Calculated properties

| Compound | Symmetry | System | Functional | Result | expt. |
|---|---|---|---|---|---|
| ZrPdSb | P63mc | - | r2SCAN | volume per atom 20.1 Å³ per atom | ZrPdSb (Pnma): volume 19.17 Å³/atom (diffraction) |
| Mo2ReAlSi5 | Fmm2 | - | r2SCAN | calculated E_g 0.00 eV | - |
| Ru3Al2B2 | Cmmm | - | r2SCAN | TDDFT reflectance at 58.4 nm 26.5 %; TDDFT reflectance at 30.4 nm 1.01 %; 1/α at 58.4 nm (TDDFT) 7.1 nm; 1/α at 30.4 nm (TDDFT) 22.7 nm | - |
| Ti2TaAu | P4/mmm | - | r2SCAN | volume per atom 17.1 Å³ per atom | - |
| NaZnInTe3 | Cc | start: r²SCAN | GW (G0W0@r²SCAN) | calculated E_g 2.38 eV | - |
| fluorite-type LuH2 | - | - | r²SCAN+rVV10 | volume per atom 10.3 Å³ per atom | volume 10.62 Å³/atom (diffraction) |
| Cd(OH)2 | P21 | - | HSE06 | calculated min. direct gap 3.43 eV | - |
| K2W4O13 | P6 | - | r²SCAN, for one domain at 0 K | magnitude of the longitudinal piezoelectric coefficient d_33 along c 46.5 pC/N | - |